First-principles data

HSE06@PBE gives Cd8S7Se [P3m1] a calculated direct gap Eg,dir of 1.728 eV.
PET-MAD-S 1.6 (machine-learned potential) predicts that paraelectric LiNbO3 [R-3c] (+3% uniaxial strain along [1-100]) has a volume of 10.8 Å^3/atom. When unstrained LiNbO3 (R-3c) is measured, the volume is 10.29 Å³/atom (diffraction).
r²SCAN predicts that Sc5InN6 [Cmmm] (-1% biaxial strain in the (100) plane) has a distance from In to its farthest first-shell neighbor of 2.315 Å and a (100) out-of-plane strain of 0.642 %.
DFT-LDA predicts that Ca3Cu2O4Cl2 [I4/mmm] (+1.2% uniaxial strain along [001]) has a DOS within ~0.4 eV of EF of 0.141 states/eV per atom.
DFT-LDA gives petedunnite (ZnCaSi2O6) [C2/c, No. 15] a volume of 10.7 Å^3/atom. In experiments on it, the volume is 11.10 Å³/atom (298 K, diffraction).
PET-OMat-S (machine-learned potential) predicts that ordered In0.25Ga0.75Sb [I-42m, No. 121] (ordered, space group I-42m) has a B0 of 42 GPa.
r²SCAN gives B2 cesium bromide (at a pressure of 2 GPa) an average electron effective mass of 0.51 m_0.
PET-OMat-S (machine-learned potential) gives NiPtPd3Si5 [P4mm, No. 99] a VRH shear modulus G of 10.61 GPa, an E_VRH of 31.18 GPa, an elastic stiffness coefficient c11 of 178.8 GPa, an elastic stiffness coefficient c12 of 163.9 GPa, an elastic stiffness coefficient c13 of 159.6 GPa and an elastic stiffness coefficient c33 of 187.7 GPa.
PBE+U gives MnKAsO4 [Pna2_1, No. 33] a volume of 17.2 Å^3/atom.
PBE+U gives Sn3Pt2Eu [Cmcm, No. 63] an a-axis length of 10.36 Å, a unit-cell parameter b of 9.270 Å and a cell length c of 5.727 Å.
CHGNet 0.3.0 (machine-learned potential) gives ordered W0.5Mo0.5 [Cmmm, No. 65] (+1.6% isotropic strain within the (100) plane) (remark: without LO-TO splitting) a highest optical phonon frequency at Γ of 143 1/cm.
SevenNet-0 (machine-learned potential) predicts that argutite (germanium dioxide) has a B0 of 196 GPa. In experiments on GeO2 (P42/mnm), the bulk modulus is 258 GPa (rutile, K' assumed 7).